{"compound": "A15 Zr3Au", "lab value": "a = 5.486 Å (diffraction)", "method": "LDA", "lattice constant a [Å]": 5.401}
{"compound": "ErAu", "space_group": "Pm-3m", "lab value": "a = 3.535 Å (diffraction)", "method": "HSE06+D3", "lattice constant a [Å]": 3.488}
{"compound": "NaCeP2Se6", "space_group": "P21/c", "method": "vdW-DF3-opt2", "lattice constant a [Å]": 12.080, "lattice constant b [Å]": 7.656, "lattice constant c [Å]": 11.648, "cell angle β [degrees]": 111.86}
{"compound": "A15 trichromium silicide", "lab value": "a = 4.56 Å (cubic)", "method": "SCAN", "lattice constant a [Å]": 4.483}